First-principles data

alpha-cristobalite germanium dioxide, +0.75% [100] uniaxial strain by r2SCAN → atomic volume 14.8 Å^3/atom [expt.: unstrained GeO2 (P42/mnm): volume = 9.26 Å³/atom (diffraction)]
TiV₂Ru (Immm) by PET-MAD-S 1.6 (machine-learned potential) → lowest zone-center optical phonon frequency (negative if imaginary) 187.2 cm⁻¹
nickel diantimonide (Fm-3m) by HSEsol → calculated band gap 0.00 eV
VW₃ (I4/mmm) by LDA → N(E) within ~0.4 eV of EF 0.460 states/eV per atom
ruthenium monoboride (P-6m2) by HSE06 → atomic volume 9.9 Å^3/atom
Al₄PAs₃ (R3m) by PET-OMAD-S (machine-learned potential) → C44 32.46 GPa, isotropic Poisson ratio (VRH) 0.277, estimated Vickers hardness (empirical correlation) 5.621 GPa, longitudinal wave velocity of the polycrystalline aggregate 5.962 km/s, transverse acoustic velocity vT in polycrystalline form 3.313 km/s, Debye temperature from elastic constants 390.5 K
AgAuIn2 (P-3m1) by vdW-DF-cx → atomic volume 22.2 Å^3/atom
MoAu3 (Pmmn) by LDA → N(E) within ~0.2 eV of EF 1.131 states/eV per atom, spin polarization near the Fermi level 32.23 %, maximum local spin moment 0.493 μB
NaLiSeO₄ (I-4) by HSE06 → calculated band gap 6.23 eV
AgZn₂BO₄ (I-42m) by HSE06 → E_f -1.54 eV atom⁻¹
In₂Al₃As₅ (I-4m2) by PBEsol (remark: doubtful) → total (electronic + ionic) dielectric constant 13.8
Ca₃NF₃ (P2₁/m) by r2SCAN → E_f -3.09 eV atom⁻¹
Y₃MgPt₄Sb₄ (P-43m) by PBEsol → atomic volume 22.7 Å^3/atom
InGa₂P₃ (Cmc2₁) by GFN1-xTB (tight binding) → atomic volume 23.4 Å^3/atom
CaMgAsCl (R-3m), at 6 GPa by LDA (remark: without LO-TO splitting) → highest optical phonon frequency at Γ 324 cm⁻¹
MgZn₃O₄ (Cmmm), -0.8% [100] uniaxial strain by PBEsol → strain energy Es 0.436 meV per atom, applied uniaxial stress (σ > 0 for tension) -1.692 GPa